crystal; space group; system; measured; method; result
ordered Sn0.5Si0.5O2; P6_3mc; -; -; SevenNet-0+D3(BJ) (machine-learned potential); min. optical phonon freq. at Γ (imag. as negative) -120.4 1/cm
WSeTe; -; sheet, +2% biaxial strain in its plane; -; GGA-PBE; min. optical phonon freq. at Γ (imag. as negative) 134.6 1/cm
PtAgCuNi; Pmmm; -; -; SevenNet-l3i5 (machine-learned potential); min. optical phonon freq. at Γ (imag. as negative) -56.39 1/cm
CoNiC4; R-3m; -; -; PET-OMat-S (machine-learned potential); min. optical phonon freq. at Γ (imag. as negative) -74.08 1/cm
PbSi5Ge6; C2; -; -; PET-OMAD-S (machine-learned potential); min. optical phonon freq. at Γ (imag. as negative) 50.76 1/cm
wurtzite BeSe; -; -; BeSe (F-43m): electronic permittivity = 6.1; GGA-PBE; "min. optical phonon freq. at Γ (imag. as negative) 98.04 1/cm; one-third of the trace of the high-frequency dielectric tensor 6.005; direction-averaged n(0) 2.450; extraordinary minus ordinary refractive index 0.031"
Pb2ZrSnO6; Pmm2; -; -; SevenNet-0 (machine-learned potential); min. optical phonon freq. at Γ (imag. as negative) -77.41 1/cm
Ga2NAs; P-4m2; -; -; r²SCAN; min. optical phonon freq. at Γ (imag. as negative) 111.5 1/cm
WReS3Te; P2_1/m; -; -; rVV10; min. optical phonon freq. at Γ (imag. as negative) 18.92 1/cm
NaLaS2; R-3m; -; -; GGA-PBEsol; min. optical phonon freq. at Γ (imag. as negative) 112.9 1/cm
FeTaSe4; -; 2D sheet, +3.6% uniaxial strain along a shortest lattice vector, other dimensions held; -; GGA-PBE; min. optical phonon freq. at Γ (imag. as negative) 101.6 1/cm
Ga4Ge; R-3m; -; -; MACE-MPA-0 (machine-learned potential); min. optical phonon freq. at Γ (imag. as negative) -56.89 1/cm